Au3CdPb in P3m1 by PET-OMAD-S (machine-learned potential) → volume 21.5 Å³ per atom
S3SeWZr in P3m1, at 4 GPa by GFN1-xTB (tight binding) → density of states within about 0.2 eV of the Fermi level 0.453 states/eV per atom
VSe2 (vanadium diselenide), nanosheet, +1% biaxial strain in its plane by rSCAN → ionization potential 5.97 eV
O4SiSn in C2, at 4 GPa by PBE+D3(BJ) (remark: doubtful) → hole mass (harmonic mean over directions) 3.515 m_e
Mo3S8W in Cm, -1% uniaxial strain along [010] by PBE+D3(BJ) → calculated smallest direct gap 1.550 eV
NaBiTi2O6 (sodium bismuth titanate) in C2/m, -1% biaxial strain in the (100) plane by DFT (PBE) → calculated band gap 2.80 eV [expt.: unstrained Na0.5Bi0.5TiO3 (alloy, R3c): optical gap = 3.03 eV (ceramic, UV-visible)]
Cd2Se3Zn in P3m1, +0.75% biaxial strain in the (11-20) plane by PET-OMAD-S (machine-learned potential) → energy relative to the unstrained cell 0.768 meV/atom, mean in-plane stress, positive in tension 0.619 GPa
MgCdZn2O4 in Pm by DFT (PBEsol) → hole mass (harmonic mean over directions) 0.529 m_e
GeO6SnZn2 in R3 by DFT (PBEsol) → lattice constant a 5.153 Å, lattice constant c 13.57 Å, density 6.673 g/cm³, mean distance to the nearest neighbour 1.942 Å
N2VW in P6_3/mmc by MACE-MPA-0 (machine-learned potential) → volume 9.4 Å³ per atom
BInP2 in P-4m2, +3% biaxial strain in the (001) plane by hybrid DFT (HSE06) → calculated smallest direct gap 1.154 eV
Hf3Si3N8 in C2 by DFT (PBE) → volume 11.8 Å³ per atom
ScAlO3 (scandium aluminate) in R32, R3 order with 43% unlike pairs by rigid-ion Morse (force field) → energy relative to the R3c order 30.29 meV/atom
lonsdaleite-type tin by DFT (PBEsol) → elastic constant C44 18.42 GPa, Poisson's ratio (Hill average) 0.272, Vickers hardness (empirical estimate) 3.429 GPa, longitudinal speed of sound in a polycrystal 3.581 km/s, transverse speed of sound in a polycrystal 2.005 km/s, elastic Debye temperature 203.3 K [expt.: Sn (I41/amd): transverse speed of sound = 1594 m/s (293 K); Sn (body-centred tetragonal, I41/amd): Knoop hardness = 0.069 GPa; Sn (phase not stated): longitudinal speed of sound = 3.32 km/s (plate (bulk) velocity); Sn (tetragonal, I41/amd): Poisson's ratio = 0.33 (298 K); Sn (white, I41/amd): Debye temperature = 189 K]
HfN8Si5 in Pm, +3.6% biaxial strain in the (001) plane by DFT (PBEsol) (remark: doubtful) → mean electron mass 0.60 electron masses
Sc3AlO6 in Cm by rigid-ion Morse (force field) → volume 11.4 Å³ per atom
Ba2O6PbZr in P4/mmm by MACE-MPA-0 (machine-learned potential) → shear modulus (Hill average) 67.09 GPa, Young's modulus (Hill average) 170.6 GPa, elastic constant C11 213.8 GPa, elastic constant C12 89.26 GPa, elastic constant C13 70.42 GPa, elastic constant C33 232.7 GPa
ScIn2GaO6 in R3 by MACE-MPA-0 (machine-learned potential) → lowest optical phonon at the zone centre (negative if imaginary) 127.4 cm⁻¹
Co2IrSi4Ti in Pm, at 16 GPa by DFT (PBEsol) → density of states within about 0.2 eV of the Fermi level 0.654 states/eV per atom
CaI2 in Pnnm, -0.8% uniaxial strain along [010] by PET-MAD-S 1.6 (machine-learned potential) → volume 41.4 Å³ per atom
grattarolaite (Fe3O7P) in R3m by PET-OMat-S (machine-learned potential) (remark: not the ground state) → volume 12.1 Å³ per atom [expt.: volume = 11.54 Å³/atom (diffraction)]
C7Hf3Nb2Ti2 in Imm2, at 20 GPa by DFT (PBEsol) → longest distance from Ti to its first shell of neighbours 2.195 Å, change in volume -6.187 %
Ge2S4Se3Sn2Te, nanosheet by HSE03 → work function 5.67 eV
CdBr2 (cadmium bromide), nanosheet by DFT (PBE) → mean in-plane Young's modulus of the sheet 22.11 N/m